{"compound": "InAl5Sb6", "space_group": "Pm", "system": "neutral antimony on the aluminum site (site 5 of 5), 24-atom simulation cell, with respect to the elemental phases", "method": "r2SCAN", "defect formation energy [eV]": 2.02}
{"compound": "FeRuPd2Ni4B4", "space_group": "Amm2", "method": "PBEsol", "calculated band gap [eV]": 0.00}
{"compound": "CaB2SnO6", "space_group": "R-3", "system": "neutral B vacancy, 40-atom cell", "method": "r2SCAN+D3(BJ)", "net spin moment of the cell [μB]": 3, "largest spin moment on one atom [μB]": 0.831}
{"compound": "Ti4VGa3", "space_group": "I4/mcm", "system": "(100) surface, 10.0 Å film", "method": "r2SCAN", "remark": "doubtful", "surface energy [J/m²]": 2.27}
{"compound": "Fe2B", "space_group": "I4/mcm", "method": "v2-sregTM", "density of states within about 0.4 eV of the Fermi level [states/eV per atom]": 0.665, "spin polarisation near the Fermi level [%]": -17.15, "largest spin moment on one atom [μB]": 1.984, "expt.": "ordered moment 1.9 μB (tetragonal CuAl2-type, for Fe)"}
{"compound": "TaRh8 (100) surface", "space_group": "I4/mmm", "system": "8.1 Å thin film", "method": "N12", "remark": "doubtful: it includes the strain energy of another functional's geometry", "surface energy [J/m²]": 2.62}
{"compound": "Na2TlBiI6", "space_group": "R3", "system": "neutral sodium vacancy (site 1 of 2), 30-atom simulation cell", "method": "r2SCAN", "remark": "doubtful: the moment doesn't fit the electron count, so bands are partly filled on this k-mesh", "net spin moment of the cell [μB]": 0.778, "largest spin moment on one atom [μB]": 0.151}
{"compound": "CaY2Cu", "space_group": "P4/mmm", "system": "neutral copper vacancy, 32-atom simulation cell, with respect to the elemental phases", "method": "SevenNet-l3i5 (machine-learned potential)", "defect formation energy [eV]": 1.16}
{"compound": "SrPd2P4", "system": "(100)-cut slab, film thickness ~10 Å, plane indexed on the ordered lattice, Sb replacing the outermost P atoms", "method": "r2SCAN", "work function [eV]": 4.01}
{"compound": "LiAg2VS3Se", "space_group": "Cm", "method": "r2SCAN", "remark": "doubtful", "mean electron mass [electron masses]": 4.33}
{"compound": "Ca2SCl2", "space_group": "R-3m", "system": "Se substituting for S, 1 in 7", "method": "HSE06+D3(BJ)", "calculated widest gap near the Fermi level [eV]": 4.775, "calculated gap between filled and empty levels [eV]": 4.775}
{"compound": "In6AlGaSb8", "space_group": "Amm2", "method": "r2SCAN", "energy of mixing from In3GaSb4 and In3AlSb4 in the I-42m structure [meV/atom]": 0.040}
{"compound": "HfPd5In4", "space_group": "P4/mmm", "system": "neutral indium vacancy (next to 6 In and 8 Pd), 40-atom simulation cell", "method": "r2SCAN", "density of states within about 0.4 eV of the Fermi level [states/eV per atom]": 0.398}
{"compound": "chalcopyrite AgAlSe2", "space_group": "I-42d", "system": "zirconium incorporated on the aluminum sublattice, site fraction 1/10", "method": "r2SCAN0", "calculated widest gap near the Fermi level [eV]": 1.855, "calculated gap between filled and empty levels [eV]": 1.520, "net spin moment of the cell [μB]": 1, "largest spin moment on one atom [μB]": 0.663, "expt.": "undoped AgAlSe2 (I-42d): band gap 2.55 eV"}
{"compound": "LaAlSi2", "space_group": "P-3m1", "method": "PBEsol", "density of states within about 0.2 eV of the Fermi level [states/eV per atom]": 0.315}
{"compound": "ZnAs2F12", "space_group": "P-1", "system": "nanosheet, 2 monolayers", "method": "rVV10", "ionization potential [eV]": 10.69}
{"compound": "Ru3CoAgAl5", "space_group": "Cm", "system": "Ni substituting for Ru (next to 1 Ag, 7 Al, 2 Co and 4 Ru), 1 in 9", "method": "PET-OMat-S (machine-learned potential)", "substitution energy [eV]": 0.42}
{"compound": "SrInClBr2", "space_group": "P21/m", "method": "r2SCAN", "calculated band gap [eV]": 3.25}
{"compound": "CsCuZnSe2", "space_group": "Cmme", "method": "HSE06", "calculated widest gap near the Fermi level [eV]": 3.098, "calculated gap between filled and empty levels [eV]": 3.098}
{"compound": "In2ZrTe3", "space_group": "C2/m", "method": "PBEsol", "energy of formation [eV per atom]": -0.50}
{"compound": "RhPt", "space_group": "I41/amd", "system": "neutral platinum vacancy, supercell size: 32 atoms, chemical potential limit: Pt-rich", "method": "PBEsol", "defect formation energy [eV]": 1.70}
{"compound": "D03 Fe3Ga", "system": "arsenic incorporated on the iron sublattice (next to 4 Fe and 4 Ga), site fraction 1/24", "method": "r2SCAN", "substitution energy [eV]": 0.79}
{"compound": "MgPt5Ga", "space_group": "P4/mmm", "system": "Al substituting for Ga, 1 in 4", "method": "optB88-vdW", "remark": "doubtful: it includes the strain energy of another functional's geometry", "substitution energy [eV]": -0.92}
{"compound": "In3Ga3AlSb7", "space_group": "P1", "system": "neutral aluminum self-interstitial, 28-atom simulation cell, with respect to the elemental phases", "method": "PBEsol", "remark": "doubtful: it includes the strain energy of another functional's geometry", "defect formation energy [eV]": 1.68}